Simulation summary

| Crystal | Space group | System | experiment | Functional | Remark | Result |
|---|---|---|---|---|---|---|
| cubic ordered InAs<sub>0.75</sub>P<sub>0.25</sub> | No. 215 | under biaxial strain of +2.4% in the (001) plane | - | r²SCAN | doubtful: differences from other cells or methods may come from unequal k-meshes, smearings or other settings; without LO-TO splitting | highest zone-center phonon frequency 289 cm-1 |
| trigonal ordered Si<sub>1.5</sub>Ge<sub>0.5</sub>C | No. 156 | - | - | PBE | - | lattice constant a 3.210 Å; lattice constant c 8.827 Å; density 3.813 g/cm³; mean distance to the nearest neighbour 1.985 Å |
| CdZn5S6 | P3m1 | - | - | PBE+D3 | - | computed smallest direct gap 1.745 eV |
| cubic ordered BaZr<sub>0.5</sub>Ti<sub>0.5</sub>O<sub>3</sub> | No. 225 | -1.5% uniaxial deformation along [110] | - | AM05 | - | hole mass (harmonic mean over directions) 1.162 m_e; energy relative to the unstrained cell 2.593 meV/atom; uniaxial stress, positive in tension -4.084 GPa |
| Nb | Im-3m | - | bulk modulus = 170.3 GPa (bcc, polycrystal, 298 K) | PBE | - | bulk modulus 173 GPa |
| Bi2Sb2S3Te3 | R3m | - | - | SevenNet-0+D3(BJ) (machine-learned potential) | without LO-TO splitting | highest zone-center phonon frequency 226 cm-1 |
| orthorhombic ordered Mg<sub>0.5</sub>Hg<sub>0.5</sub>Se<sub>0.5</sub>Te<sub>0.5</sub> | No. 25 | - | - | PET-OMat-S (machine-learned potential) | - | bulk modulus 38 GPa |
| AlB<sub>3</sub>N<sub>2</sub>P<sub>2</sub> | - | sheet, in-plane ε<sub>xx</sub> = ε<sub>yy</sub> = -1.5% | - | PBE | doubtful | ionization energy 5.0 eV |
| Li2O | Fm-3m | +3.6% biaxial strain in the (001) plane, other dimensions held | unstrained Li2O (antifluorite, Fm-3m): highest zone-centre phonon = 520 cm⁻¹ (powder, Raman spectroscopy) | SevenNet-l3i5 (machine-learned potential) | without LO-TO splitting | highest zone-center phonon frequency 491 cm-1 |
| B2 NiAl | - | -3% (110) biaxial strain, out-of-plane dimension fixed | unstrained NiAl (CsCl structure, Pm-3m): band gap = 0 eV (metallic, no gap) | PBEsol | - | computed band gap 0.0 eV |
| tetragonal Sn<sub>5</sub>Pb<sub>3</sub>O<sub>8</sub> | No. 99 | - | - | r²SCAN | doubtful: the gap is so narrow that the bands may be crossed or inverted | computed band gap 0.1 eV |
| hexagonal La<sub>2</sub>MoN<sub>2</sub>O<sub>2</sub> | No. 187 | pressurized to 3 GPa | - | PBEsol | - | change in volume -1.765 % |